Q: What does PET-MAD-S 1.6 (machine-learned potential) give for KCaBrI2 (P2_1/m)?
A: The formation energy from the elements is -2.05 eV per atom.

Task: estimate the TM result for a free-standing 2D crystal of WMoSSe3 (P2_1/m) (number of layers: 4).
Answer: direction-averaged hole mass m_h (harmonic mean) 1.015 m_e

Q: What does r2SCAN meta-GGA give for Pb_{Ga} (site 3 of 4) in Ga4Al4NP7 (P1) (1 in every 8 substituted)?
A: The unit-cell parameter a is 3.853 angstrom, the b is 6.587 angstrom, the c lattice constant is 12.58 angstrom, the average bond length at the dopant site (4 nearest neighbors) is 2.587 angstrom and the atomic volume change ΔΩ/Ω_0 is 2.777 %.

Task: estimate the r2SCAN+D3(BJ)-ATM result for CsRbIn2O2 (Cm).
Answer: formation energy from the elements -1.26 eV per atom

Task: estimate the r2SCAN meta-GGA result for InN (P42/mnm).
Answer: cell volume per atom 16.4 Å³ per atom
Experiment gives InN (P63mc) a volume of 15.39 Å³/atom (diffraction).

Q: What does DFT (PBEsol) give for Hf_{Co}^× in ScHf2Co4Si4 (C2/m) (33 atoms per supercell, pure elements as reference) (remark: doubtful: it relaxed to a cell whose proportions differ from the given one's by over 8%)?
A: The formation energy E_f is 2.10 eV.

Q: What does MACE-MPA-0 (machine-learned potential) give for TaNbCo4Ga2 (P4/mmm)?
A: The cell volume per atom is 13.0 Å³ per atom.

Task: estimate the r2SCAN meta-GGA result for Ir_{Co}^× in NbIrCo4 (F-43m) (24-atom simulation cell).
Answer: electronic density of states near the Fermi level (within about 0.4 eV) 0.949 states/eV per atom, spin polarization around the Fermi energy -58.14 %, net spin magnetisation per cell 27.49 μB and max. atomic spin moment m_s 1.928 μB

Task: estimate the DFT (PBEsol) result for a Hf3Fe2Cu(110) slab (P4/mmm) (thickness t = 4.4 Å).
Answer: WF 3.95 eV

Task: estimate the HSE06 hybrid DFT result for a CaRhNiSi2(100) slab (I-4m2) (thickness t = 4.0 Å).
Answer: WF 4.05 eV

Q: What does r2SCAN meta-GGA give for a Mg3WN3(001) slab (Cmcm) (thickness t = 8.9 Å)?
A: The mean nearest-neighbour distance is 2.010 angstrom, the slab thickness between the outermost nuclei is 6.859 angstrom and the closest atom–atom distance is 1.859 angstrom.

Task: estimate the r2SCAN meta-GGA result for Mo_{Hf} (next to 6 N) in HfNbCN (P3m1) (dopant: Mo, 12.5%).
Answer: electronic density of states near the Fermi level (within about 0.4 eV) 0.330 states/eV per atom

Q: What does DFT (PBEsol) give for CeNi2Ge2 (I4/mmm)?
A: The reflectance at 589 nm is 44.96 %, the index of refraction n for 589 nm light is 2.337, the 589 nm extinction coefficient is 2.418, the index of refraction n for 193 nm light is 1.813 and the 193 nm extinction coefficient is 2.345.

Task: estimate the OFR2 result for SrPtAl6 (P4/mmm) (remark: doubtful).
Answer: electronic density of states near the Fermi level (within about 0.4 eV) 0.274 states/eV per atom

Task: estimate the RS-DDH result for ScAlO3 perovskite (Pnma).
Answer: calculated widest band gap in the vicinity of the Fermi level 7.329 eV and calculated E_LUMO − E_HOMO 7.329 eV

Task: estimate the MACE-MPA-0 (machine-learned potential) result for Cd2ZnHg5S6Se2 (P1).
Answer: formation energy from the elements -0.34 eV per atom

Q: What does MN12-L give for Au_{Y} in YB6 (Pm-3m) (1 in every 4 substituted)?
A: The electronic density of states near the Fermi level (within about 0.4 eV) is 0.127 states/eV per atom.

Q: What does DFT (PBEsol) give for a Zr4Ag3(100) slab (I4/mmm) (thickness t = 8.4 Å)?
A: The surface formation energy is 1.84 J/m2.

Q: What does HSE06 hybrid DFT give for V_{Ru}^× in SrRuO3 (R-3c) (30 atoms per supercell, pure elements as reference) (remark: doubtful: it includes the strain energy of another functional's geometry)?
A: The formation energy E_f is 1.86 eV.

Q: What does PET-OMat-S (machine-learned potential) give for Bi_{Te} (site 5 of 5) in Ge2Sb4Se3Te5 (Cm) (1 in every 15 substituted) (remark: doubtful: it includes the strain energy of another functional's geometry)?
A: The substitution energy E_sub is 0.56 eV.

Q: What does WC give for Cd substituting for Ti (10-fold site) in Ti3Cu4 (I4/mmm) (1 in 15)?
A: The electronic density of states near the Fermi level (within about 0.4 eV) is 0.563 states/eV per atom, the net spin magnetisation per cell is 0.015 μB and the max. atomic spin moment m_s is 0.003 μB.

Q: What does GW (G0W0 from r2SCAN) give for V_{Cl}^× in CsSbCl6 (R-3) (32-atom simulation cell) (remark: doubtful)?
A: The calculated widest band gap in the vicinity of the Fermi level is 2.490 eV.

Q: What does HSE06 hybrid DFT give for Cd_{Ag} in RbAgZnSe2 (C2/m) (1 in every 6 substituted)?
A: The calculated widest band gap in the vicinity of the Fermi level is 1.814 eV and the calculated E_LUMO − E_HOMO is 0.000 eV.

Q: What does r2SCAN+rVV10 give for Pd substituting for Ge in Hf3Ge2 (P4/mbm) (1 in 12) (remark: doubtful: it includes the strain energy of another functional's geometry)?
A: The substitution energy E_sub is 1.16 eV.

Task: estimate the optB88-vdW result for a Hf4CuGa(101) slab (P4/mcc) (thickness t = 6.1 Å).
Answer: electronic density of states near the Fermi level (within about 0.2 eV) 1.128 states/eV per atom

Q: What does DFT (PBEsol) give for WTi3Mo2C6 (C2/m)?
A: The min. optical phonon freq. at Γ (imag. as negative) is 130.2 cm^-1.

Task: estimate the r2SCAN+D3(BJ)-ATM result for H_{i}^× in NbVI6 (P-31m) (24-atom simulation cell).
Answer: net spin magnetisation per cell 7 μB and max. atomic spin moment m_s 2.583 μB

Task: estimate the DFT (PBEsol) result for a (0001) slab of Ag3Sn (thickness ~7 Å, Pb replacing the outermost Sn atoms).
Answer: mean nearest-neighbour distance 2.920 angstrom, separation of the outermost nuclei along the surface normal 5.281 angstrom and minimum distance d_min from a substitution site to any atom in the rest of the slab 2.981 angstrom

Task: estimate the DFT (PBEsol) result for Mn4Cr3Ru (Pmmm) (remark: doubtful).
Answer: formation energy from the elements 0.09 eV per atom

Q: What does DFT (PBEsol) give for the (110) surface of Ti4CuZn (P4/mmm) (8.2 Å film)?
A: The electronic density of states near the Fermi level (within about 0.2 eV) is 1.546 states/eV per atom.

Q: What does rVV10 give for Ta_{Bi} (site 1 of 3) in nevskite (BiSe) (1 in every 18 substituted)?
A: The substitution energy E_sub is 0.82 eV.

Task: estimate the HSE06 hybrid DFT result for a KGeO6I(11-20) slab (P312) (thickness t = 7.6 Å).
Answer: calculated E_g (direct) 2.792 eV